When a (100) film of ZrCoBC (about 10 Å thick (on the ordered crystal's own axes), with Pt for the outermost Co) is calculated with PBEsol+DMFT, the calculated band gap E_g is 0.0 eV.
When a neutral nitrogen interstitial defect in tetragonal Rh4ZnGe2 in P4/mmm (28-atom supercell, referenced to the pure elements) is calculated with r2SCAN meta-GGA (remark: doubtful), the E_form is 2.5 eV.
We ran r2SCAN meta-GGA on oxygen replacing fluorine in a sheet of CuF3 (1-in-24 replacement) and found that its M_tot per cell is 17 Bohr magnetons and its largest on-site spin moment is 1.321 Bohr magnetons.
When Ag3Hg2In3Te2Se6 in P1 is calculated with r2SCAN meta-GGA, the average volume per atom is 30 Å³ per atom.
We ran HSE06 hybrid DFT on the (101) surface of Ti5Ga3 in I4/mcm (8.9 Å film) and found that its net magnetic moment μ is 0.5 μB/atom.
When nickel replacing silicon in orthorhombic ZnSiN2 (1-in-8 replacement) is calculated with HSEsol, the calculated largest gap near E_F is 1.887 eV, the calculated occupied-unoccupied gap is 0.789 eV, the M_tot per cell is 2 Bohr magnetons and the largest on-site spin moment is 1.441 Bohr magnetons.
We ran HSE06 hybrid DFT on a neutral lanthanum-site vacancy in tetragonal La2Pd2In in P4/mbm (30 atoms per supercell) and found that its density of electronic states g(E) within roughly 0.4 eV on either side of the Fermi level is 0.534 states/eV per atom.
We ran DFT (PBEsol) on rhombohedral Sc4RhAu2Ag (11-20) in R-3m (thickness t = 9.4 Å) and found that its density of electronic states g(E) within roughly 0.2 eV on either side of the Fermi level is 0.911 states/eV per atom.
When tetragonal HfZr2Cu (110) in P4/mmm (thickness t = 11.1 Å) is calculated with DFT (PBEsol), the density of electronic states g(E) within roughly 0.2 eV on either side of the Fermi level is 1.295 states/eV per atom.
When niobium replacing silicon in fluorite-type CoSi2 (1-in-16 replacement) is calculated with r2SCAN meta-GGA, the cell length a is 5.367 angstrom, the ⟨d_NN⟩ (dopant site, 4-fold coordination) is 2.354 angstrom and the ΔV_atom/V_atom is 2.972 %.
When orthorhombic InS in Pnnm is calculated with vdW-DF-cx (remark: doubtful: the k-points may have missed a band edge, or a crossing of bands), the calculated largest gap near E_F is 1.081 eV and the calculated occupied-unoccupied gap is 1.081 eV. In the lab, it shows a band gap of 2.07 eV (β, orthorhombic, indirect).
When a 2D sheet of rhombohedral Pt3TeSe5 in R3 (2 ML) is calculated with r2SCAN+rVV10 (remark: doubtful), the ionization potential is 5.4 eV.
When tetragonal Sc2BiO2 (101) in I4/mmm (thickness t = 10.5 Å) is calculated with r2SCAN meta-GGA, the avg. NN distance r_NN is 2.247 angstrom, the film thickness measured between the outermost atomic centers is 9.357 angstrom and the shortest nearest-neighbor distance is 1.953 angstrom.
We ran r2SCAN+D3(BJ)-ATM on Ag3Sn in I4/mmm and found that its average volume per atom is 19 Å³ per atom. In the lab, Ag3Sn (Pmmn) shows a volume of 18.49 Å³/atom (diffraction).
We ran r2SCAN meta-GGA on a (001) thin film of BaNiSi (thickness: approx. 8 Å, indexing: ordered cell, substitution: Ga for outermost Si) and found that its workfunction is 4.0 eV.
When IrSnSe in P21/c is calculated with DFT (PBEsol), the min. optical phonon freq. at Γ (imag. as negative) is 81.01 cm-1.
We ran DFT-LDA on a 2D sheet of monoclinic Hf5SSe8Te in Cm (layer count 1) and found that its conduction band minimum below the vacuum level is 5.2 eV.
We ran r2SCAN meta-GGA on mercury replacing boron in rhombohedral BaB2VO6 in R-3 (1-in-8 replacement) and found that its substitution energy E_sub is 7.3 eV.
When a neutral As vacancy (site 3 of 4) in Al4B3P3As4 in R3m (56-atom cell, from the pure elements) is calculated with HSE06 hybrid DFT (remark: doubtful: it includes the strain energy of another functional's geometry), the E_form is 2.8 eV.
We ran OFR2 on rhombohedral CoPt3Se6 in R-3 and found that its average volume per atom is 20 Å³ per atom.
When a neutral hydrogen interstitial defect in monoclinic La2Cr2C3 in C2/m (28-atom supercell, referenced to the pure elements) is calculated with r2SCAN+SOC (remark: doubtful: it includes the strain energy of another functional's geometry), the E_form is -0.5 eV.
We ran DFT (PBEsol) on half-Heusler ZrNiGe (110) in F-43m (thickness t = 10.3 Å) and found that its surface energy σ is 2.3 J/m².
When monoclinic CsInBr2 (001) in C2/c (thickness t = 10.0 Å) is calculated with sX-LDA, the calculated direct band gap is 2.564 eV.
When titanium replacing scandium in rhombohedral SrMgSc2Au4 in R-3m (1-in-8 replacement) is calculated with r2SCAN meta-GGA, the density of electronic states g(E) within roughly 0.4 eV on either side of the Fermi level is 0.597 states/eV per atom.
When tetragonal HgZn2Te3 in I-4m2 is calculated with HSE06 hybrid DFT, the cell length a is 4.433 angstrom, the c lattice constant is 18.91 angstrom, the D_calc is 6.381 g/cm^3, the avg. NN distance r_NN is 2.695 angstrom and the shortest nearest-neighbor distance is 2.669 angstrom.
When tetragonal WIr2Al in P4/mmm is calculated with r2SCAN meta-GGA, the cell length a is 2.838 angstrom, the c lattice constant is 7.022 angstrom, the D_calc is 17.48 g/cm^3, the avg. NN distance r_NN is 2.626 angstrom and the mean separation ⟨d⟩ between iridium and its 12 closest neighbors is 2.725 angstrom.
We ran DFT (PBEsol) on tetragonal Y4InS3 in I4/mmm and found that its Debye temperature from elastic wave velocities is 354.3 K.
When MgIn2P2 in P63/mmc is calculated with MACE-MPA-0 (machine-learned potential), the Hill-averaged shear modulus G_H is 25.85 GPa, the VRH-averaged elastic modulus E is 67.50 GPa, the single-crystal elastic constant C11 is 92.48 GPa, the single-crystal elastic constant C12 is 36.72 GPa, the single-crystal elastic constant C13 is 36.97 GPa and the single-crystal elastic constant C33 is 117.0 GPa.
When hexagonal K2HfH6 (10-10) in P-62m (thickness t = 5.4 Å) is calculated with r2SCAN meta-GGA, the ionization potential is 3.9 eV.
When antimony replacing zinc (site 3 of 4) in monoclinic Cd3Zn4SSe6 in Cm (1-in-12 replacement) is calculated with r2SCAN meta-GGA, the cell length a is 13.72 angstrom, the b-axis lattice constant is 4.134 angstrom, the c lattice constant is 12.50 angstrom, the ⟨d_NN⟩ (dopant site, 4-fold coordination) is 2.886 angstrom and the ΔV_atom/V_atom is 2.167 %.
We ran DFT (PBEsol) on tetragonal Fe4Co7Pt3 in P4mm and found that its cell length a is 2.760 angstrom and its c lattice constant is 21.70 angstrom.
We ran DFT (PBEsol) on neutral silicon on the germanium site (site 4 of 7) in triclinic SiGe in P1 (28 atoms per supercell) and found that its calculated largest gap near E_F is 0.412 eV and its calculated occupied-unoccupied gap is 0.412 eV. When Si0.5Ge0.5 (alloy, amorphous) is measured, the optical gap is 1.43 eV (film, hydrogenated a-Si,Ge:H, about 50 at.% Ge, magnetron sputtered, Tauc plot).